First-principles data

MACE-MPA-0 (machine-learned potential) run on CuInSe₂ (Amm2) finished: E_f = -0.39 eV/atom; vs experiment: CuInSe2 (I-42d): formation enthalpy -200 kJ/mol
r²SCAN run on ScSbSeTe₂ (Imm2) finished: E_f = -0.57 eV/atom
SevenNet-l3i5 (machine-learned potential) run on Sc6RhTe2 (P-62m) finished: E_f = -0.82 eV/atom
rSCAN run on CrTi₂HfN₄ (Pmmm) (remark: doubtful: it includes the strain energy of another functional's geometry) finished: E_f = -1.66 eV/atom
GGA-PBEsol run on MnP-type CrP finished: E_f = -0.65 eV/atom; vs experiment: formation enthalpy -124 kJ/mol (give or take 0.044, at 298 K, by chemical transport)
rSCAN run on CaHfAg₂Sn₄ (P4/mmm) (remark: doubtful: it includes the strain energy of another functional's geometry) finished: E_f = -0.20 eV/atom
PET-OMat-S (machine-learned potential) run on HfTa₂TiSi₄ (Pmmm) finished: E_f = -0.35 eV/atom
GGA-PBEsol run on Sc₂Al₂C₂Si (R3m) finished: E_f = 0.12 eV/atom
GGA-PBEsol run on InAlN₂ (P3m1) (remark: doubtful: it includes the strain energy of another functional's geometry) finished: E_f = -0.65 eV/atom
LAK run on Ta4GeAlC2 (P-6m2) (remark: doubtful: it includes the strain energy of another functional's geometry) finished: E_f = -0.50 eV/atom
r2SCAN+D3(BJ) run on Sn4Se5S3 (Cm), Cm order with 58% unlike pairs (remark: doubtful: it includes the strain energy of another functional's geometry) finished: E_f = -0.50 eV/atom
GGA-PBEsol run on In₃GaAs₃Bi (Amm2) finished: E_f = -0.07 eV/atom